zinc blende AlAs in F-43m, cubic ((111) in-plane biaxial strain of +1%) was studied in PBEsol, where its electron effective mass m* equals 0.32 m_0. In the lab, unstrained AlAs (F-43m) shows an electron mass of 0.71 m_e (density-of-states, X minimum).
rhombohedral NaNCO in R3m, rhombohedral was studied in LDA, where its electron effective mass m* equals 0.64 m_0.
Within PBEsol, rhombohedral RbN3 in R-3m, rhombohedral is found to have an electron effective mass m* of 0.97 m_0.
trigonal HgMgS2 in P3m1, trigonal was studied in GLLB-SC, where its electron effective mass m* equals 0.17 m_0.
Within PBE+D3, cubic BAs in F-43m, cubic ((001) biaxial strain, ε∥ = +2.4%, ε⊥ = 0) is found to have an electron effective mass m* of 0.31 m_0.
Within PBE, Bi2O2Se in I4/mmm (+2.25% biaxial strain in the (001) plane) (remark: doubtful: the gap is so narrow that the bands may be inverted) is found to have an electron effective mass m* of 0.15 m_0. In the lab, unstrained Bi2O2Se (body-centred tetragonal, I4/mmm) shows an electron mass of 0.14 m_e (single crystal, in the basal plane, 10 K, ARPES).
trigonal BaMg2Sb2 in P-3m1, trigonal was studied in LDA, where its electron effective mass m* equals 0.31 m_0.
tetragonal K2PtBr4 in P4/mmm, tetragonal was studied in PBEsol, where its electron effective mass m* equals 0.67 m_0.
zinc blende ZnS in F-43m, cubic (at 12 gigapascals) was studied in GLLB-SC, where its electron effective mass m* equals 0.22 m_0. In experiments on ZnS (zincblende, F-43m) at ambient pressure, the electron mass is 0.3 m_e (298 K).
tetragonal Al2GaN3 in I4/mmm, tetragonal (lattice fixed to that of Sc2GaN3) was studied in LDA (remark: doubtful), where its electron effective mass m* equals 0.36 m_0.
trigonal Al3PAs2 in P3m1, trigonal was studied in TPSS, where its electron effective mass m* equals 0.32 m_0.
Within PBE+D3(BJ), tetragonal BaO2 in I4/mmm (at 2.5 GPa) is found to have an electron effective mass m* of 0.54 m_0.